DFT results

Within GW (G0W0 from PBE), Sn2TiSiO8 in I-4m2 is found to have a calculated energy gap of 3.93 eV. WMoO4 in Cm (at 3 gigapascals) was studied in PBE+D3(BJ), where its calculated energy gap equals 0.80 eV. Within PBE+D3, Zn2SbI in P3m1 is found to have a calculated energy gap of 0.00 eV. When unstrained HfSe2 (P-3m1) is measured, the band gap is 1.0 eV (295 K, scanning tunnelling spectroscopy). Within DFT-LDA, CdI2-type HfSe2 (shear strain of +3% between the [11-20] and [0001] directions) (remark: doubtful: the gap is so narrow that the bands may be crossed or inverted) is found to have a calculated energy gap of 0.09 eV. Within GW (G0W0 from PBE), Al3BN4 in P3m1 is found to have a calculated energy gap of 6.01 eV. GeSiS4 in I-4 was studied in PBE0@PBE, where its calculated energy gap equals 4.14 eV. YScN2 in P4/mmm was studied in HSE06 hybrid DFT, where its calculated energy gap equals 0.95 eV. Within WC, GaAlSe3 in Cm is found to have a calculated energy gap of 0.69 eV. In experiments on CaTiO3 (orthorhombic, Pnma), the band gap is 3.6 eV. tetragonal CaTiO3 was studied in HSE06 hybrid DFT, where its calculated energy gap equals 3.75 eV. Experimentally, Ga4PAs3 (alloy, F-43m) has a band gap of 1.72 eV (film, photoluminescence). Ga4PAs3 in Amm2 was studied in B3LYP, where its calculated energy gap equals 1.90 eV. Ti3SiSe8 in C2/m (-2.4% biaxial strain in the (100) plane, other dimensions held) was studied in DFT (PBE), where its calculated energy gap equals 0.00 eV. Within r²SCAN0, LaZnSbO in P4/nmm is found to have a calculated energy gap of 1.58 eV. Within r²SCAN+D3(BJ), TaZrS3Te in P3m1 (at 0.5 GPa) is found to have a calculated energy gap of 0.00 eV. Within r²SCAN+D3(BJ), BiSbS3 in Cm is found to have a calculated energy gap of 0.90 eV. K2Ge2Cl3Br3 in P-4m2 was studied in DFT (PBEsol), where its calculated energy gap equals 0.29 eV. Measurements on FeSi (cubic, P213) at ambient pressure find a band gap of 0.06 eV (single crystal, electrical resistivity). B20 FeSi (at 4 gigapascals) was studied in HSE06 hybrid DFT (remark: doubtful: the step to a band edge, which was taken from another method's bands, may not hold here), where its calculated energy gap equals 1.40 eV.